DFT results

compound  symmetry  case  functional  remark  result  experiment
CuBiSCl2  Cmcm  -  PBEsol+D3(BJ)  -  calculated largest spacing between adjacent energy levels near the Fermi level 0.570 eV; calculated ε(lowest unoccupied) − ε(highest occupied) 0.570 eV  band gap 1.25 eV (orthorhombic Cmcm, powder, UV-vis-NIR diffuse reflectance)
ordered In0.8Ga0.2As  Cm  mercury-on-indium substitution (Hg_In) (site 4 of 4), 1 of 12 replaced  DFT-PBEsol  doubtful  substitutional energy 1.05 eV  -
α-stannous oxide  -  antimony-on-tin substitution (Sb_Sn), 6.25% Sb doping  rev-vdW-DF2  -  near-Fermi-level density of states (DOS, window half-width ≈ 0.4 eV) 0.066 states/eV per atom  -
ordered Mg0.75Zn0.25O  Pm-3m  neutral vacancy on the oxygen sublattice (V_O) (next to 6 Mg), vs. pure elements, 32 atoms/cell  DFT-PBEsol  doubtful: it includes the strain energy of another functional's geometry  energy of formation 6.78 eV  -
BaAg2SnS4  I222  -  HSEsol  -  calculated energy gap 1.33 eV  band gap 1.88 eV (orthorhombic, single crystal)
tin(IV) selenide (SnSe2)  Fd-3m  (001) facet, 11.1 Å thick film  revPBE  -  ionization energy 5.58 eV  -
ordered Cd0.5Zn0.5O(11-20)  R3m  6.9 Å thick film  DFT-PBE  -  surface energy 0.62 J m⁻²  -
Fe3Al  Fm-3m  -  DFT-PBEsol  -  lattice parameter a 5.660 angstrom  a = 5.79 Å (cF16)